First-principles data

cubic NbN (Fm-3m) was studied in PBE, where its bulk modulus equals 306 GPa. Measurements on it find a bulk modulus of 292 GPa (single crystal, from measured single-crystal elastic constants).